Calculated properties

| Compound | Space group | System | Theory | Remark | Result | experimental value |
|---|---|---|---|---|---|---|
| Ga₂Al₃PSb₃As | C2, No. 5 | - | HSE03 | - | computed band gap 1.1 eV | - |
| Pd₂CuAl₃(112̄0) surface | P3̄m1, No. 164 | 8.5 Å thick | DFT-PBEsol | - | computed band gap 0.0 eV | - |
| Zr₃Ti₂Sb₃ | P6₃/mcm, No. 193 | W incorporated on the Ti sublattice (WTi), 1/8 substitution | OFR2 | doubtful: it includes the strain energy of another functional's geometry | substitution energy 2.0 eV | - |
| GaNbO4 | C2/m | - | MGGAC | - | computed band gap 4.3 eV | - |
| CoAl₁₂ | Im3̄, No. 204 | - | MACE-MPA-0 (machine-learned potential) | - | longitudinal speed of sound in a polycrystal 6.430 km/s; transverse speed of sound in a polycrystal 3.334 km/s; elastic Debye temperature 441.8 K | - |
| Ca₆GaAl(100) surface | I4/mmm, No. 139 | 10.5 Å thick | HISS | - | work function 2.9 eV | - |
| W₃Mo₂(010) surface | Fmmm, No. 69 | 4.5 Å thick | DFT-PBEsol | - | work function 4.6 eV | - |
| BaCrS₂ | P4/nmm, No. 129 | Al incorporated on the Cr sublattice (AlCr), 1/8 substitution | r2SCAN+rVV10 | doubtful: the moment doesn't fit the electron count, so bands are partly filled on this k-mesh | net spin moment of the cell 3.667 μB; largest spin moment on one atom 3.495 μB | - |
| aluminum nitride | R3m, No. 160 | C incorporated on the N sublattice (CN) (site 2 of 5), 1/35 substitution | DFT-HSE06 | - | substitution energy 5.1 eV | - |
| TiCrAs | P6̄2m, No. 189 | - | DFT-r2SCAN | - | lattice constant a 6.592 Å; lattice constant c 3.321 Å | - |
| PtSeTe | C2/m, No. 12 | - | r2SCAN-L | - | density of states within about 0.4 eV of the Fermi level 0.330 states/eV per atom | - |
| YRhAu₂ | P4/mmm, No. 123 | Sr incorporated on the Y sublattice (SrY), 1/8 substitution | HISS | doubtful | density of states within about 0.4 eV of the Fermi level 0.098 states/eV per atom | - |
| Li₂CdSiO₄ | Pmn2₁, No. 31 | B incorporated on the Si sublattice (BSi), 1/4 substitution | PBEsol+D3(BJ) | doubtful: it includes the strain energy of another functional's geometry | substitution energy 3.9 eV | - |
| Ag₆ZnGa | P4/mmm, No. 123 | - | PBEsol+D3(BJ) | - | density of states within about 0.4 eV of the Fermi level 0.295 states/eV per atom | - |
| Sc₂O₂ClBr | Pmm2, No. 25 | nanosheet, 3-layer stack | HISS | - | computed band gap 5.4 eV | - |
| SrAgIn₂ | Cmcm, No. 63 | neutral antisite In on the Ag sublattice (InAg), 32-atom simulation cell | DFT-PBEsol | - | density of states within about 0.4 eV of the Fermi level 0.379 states/eV per atom | - |
| HfZrCN | P3m1, No. 156 | - | DFT-r2SCAN | - | density of states within about 0.2 eV of the Fermi level 0.227 states/eV per atom | - |
| epsilon-tantalum nitride | P6̄2m, No. 189 | - | DFT-PBEsol | - | volume 11 Å³ per atom | volume = 11.34 Å³/atom (diffraction) |
| CdHgZn2Te4 | Cm | - | DFT-r2SCAN | - | computed band gap 0.8 eV | - |
| VW₂Si₆ | I4/mmm, No. 139 | - | vdW-DF3-opt1 | - | density of states within about 0.2 eV of the Fermi level 0.274 states/eV per atom | - |
| Pt4Pd3Sb | I4/mmm | (100) surface, 7.9 Å film | DFT-HSE06 | doubtful: it includes the strain energy of another functional's geometry | surface energy 1.6 J/m² | - |
| CaH₂F₄ | Fddd, No. 70 | neutral F-site vacancy (VF), 28-atom simulation cell | WC | - | net spin moment of the cell 1 μB; largest spin moment on one atom 0.776 μB | - |
| BaCaNi4Ge2 | P-6m2 | Mn substituting for Ni (6-fold site), 1 in 16 | DFT-r2SCAN | - | substitution energy 0.3 eV | - |
| RbCdGeAs2 | P-1 | (001) surface, 12.2 Å film | DFT-r2SCAN | - | surface energy 0.6 J/m² | - |